{"formula": "Ga2AlP3", "sg": "Cmc21, orthorhombic", "xc": "HSE06@PBE", "computed band gap [eV]": 2.31}
{"formula": "Mg3Cd4HgSe8", "sg": "Pm", "case": "+2% biaxial strain in the (010) plane", "xc": "B3LYP", "computed smallest direct gap [eV]": 2.064}
{"formula": "Ga4N3F3", "sg": "C2, monoclinic", "xc": "LDA", "formation energy [eV per atom]": -1.37}
{"formula": "ordered HfSe1.5S0.5", "case": "atomically thin sheet, uniaxial ε = +0.8% along the shortest lattice translation", "xc": "PBE", "mean electron effective mass [electron masses]": 0.34}
{"formula": "PtNi3SiGe3", "sg": "Pm, monoclinic", "case": "shear strain of +3% between the [100] and [010] directions", "xc": "PBE", "mean distance to the nearest neighbour [Å]": 2.368, "shortest distance from Si to its first shell of neighbours [Å]": 2.321, "longest distance from Si to its first shell of neighbours [Å]": 2.854}
{"formula": "ZnSiN2", "sg": "P3m1, trigonal", "case": "uniaxially strained by +2% along [0001]", "xc": "PBE", "volume [Å³ per atom]": 10.9}
{"formula": "rock salt NaBr", "sg": "Fm-3m, cubic", "case": "at a pressure of 2 GPa", "xc": "PBE", "mean electronic relative permittivity": 2.926, "long-wavelength refractive index (mean over directions)": 1.711, "birefringence (extraordinary less ordinary index)": 0.000, "experiment": "NaBr (Fm-3m) at ambient pressure: electronic permittivity = 2.62 (square of refractive index, labelled sodium D line); NaBr (NaCl type, Fm-3m) at ambient pressure: refractive index = 1.641 (at 589 nm, 291 K)"}
{"formula": "PdTaNbS6", "case": "atomically thin sheet", "xc": "SevenNet-l3i5 (machine-learned potential)", "formation energy [eV per atom]": -0.82}
{"formula": "SbBr3", "sg": "C2/m", "xc": "PBE+D3(BJ)", "static dielectric constant": 16.5, "experiment": "SbBr3 (P212121): static permittivity = 5.1 (at 3.75e8 Hz)"}
{"formula": "GdNiGa2", "sg": "Cmmm, orthorhombic", "xc": "PET-OMat-S (machine-learned potential)", "remark": "without LO-TO splitting", "highest zone-center phonon frequency [cm⁻¹]": 269}
{"formula": "Heusler LuCu2In", "sg": "Fm-3m, cubic", "xc": "SevenNet-0 (machine-learned potential)", "formation energy [eV per atom]": -0.33}
{"formula": "ordered W0.5Mo0.5Se3", "sg": "P4mm, tetragonal", "xc": "PBEsol", "density [g/cm³]": 4.746, "mean distance to the nearest neighbour [Å]": 2.335, "lattice constant a [Å]": 6.616, "lattice constant c [Å]": 6.023, "mean distance from the Se site to its first shell of neighbours [Å]": 2.390}
{"formula": "NaCd3", "sg": "Pm-3m, cubic", "xc": "AM05", "density of states within about 0.2 eV of the Fermi level [states/eV per atom]": 0.354, "shear modulus (Hill average) [GPa]": 14.87, "Young's modulus (Hill average) [GPa]": 39.66, "elastic constant C11 [GPa]": 52.47, "elastic constant C12 [GPa]": 33.40, "elastic constant C44 [GPa]": 20.03}
{"formula": "h-BN", "sg": "P63/mmc", "xc": "rev-vdW-DF2", "mean electron effective mass [electron masses]": 0.52}
{"formula": "MoSeS", "sg": "C2/m, monoclinic", "case": "+2% (100) biaxial strain, out-of-plane dimension fixed", "xc": "PBE+D3(BJ)", "computed band gap [eV]": 0.74, "experiment": "MoSeS (P3m1): band gap = 1.96 eV (film, 1 layer, 13 K, scanning tunnelling spectroscopy)"}
{"formula": "CaCdCl4", "case": "atomically thin sheet, +3% in-plane uniaxial strain perpendicular to the shortest lattice vector, other dimensions fixed", "xc": "RPBE", "energy relative to the unstrained cell [meV/atom]": 2.310, "uniaxial stress, positive in tension [N/m]": 0.651}
{"formula": "W4SSe7", "sg": "P3m1", "xc": "PBE+D3(BJ)", "lattice constant a [Å]": 3.262, "lattice constant c [Å]": 25.40, "density [g/cm³]": 9.368, "mean distance to the nearest neighbour [Å]": 2.514}
{"formula": "Rb2CaZnF6", "sg": "P4/mmm, tetragonal", "xc": "HSE06@PBE", "computed smallest direct gap [eV]": 8.059}
{"formula": "Rb2WO4", "sg": "Fd-3m", "xc": "PBE", "computed band gap [eV]": 4.42}
{"formula": "Ag4CuInSn2", "sg": "Pm, monoclinic", "case": "-1% equibiaxial strain in (010)", "xc": "PBEsol", "density of states within about 0.2 eV of the Fermi level [states/eV per atom]": 0.315, "mean in-plane stress, positive in tension [GPa]": -0.927}
{"formula": "ordered LiTa0.5Nb0.5O3", "sg": "R-3, rhombohedral", "xc": "mBJ", "mean electron effective mass [electron masses]": 0.80}
{"formula": "TiO2", "sg": "Fd-3m", "case": "+2.25% biaxial strain in the (001) plane", "xc": "GW (G0W0@PBE)", "computed band gap [eV]": 5.53, "experiment": "unstrained TiO2 (phase not stated): band gap = 3.0 eV (298 K)"}
{"formula": "CsRbPb2Br6", "sg": "P4/mmm", "xc": "MACE-MPA-0+D3(BJ) (machine-learned potential)", "remark": "without LO-TO splitting", "highest zone-center phonon frequency [cm⁻¹]": 185}
{"formula": "PbSnO2Se", "sg": "P4/mmm, tetragonal", "xc": "PBEsol", "remark": "doubtful: it includes the strain energy of another functional's geometry", "formation energy [eV per atom]": -0.81}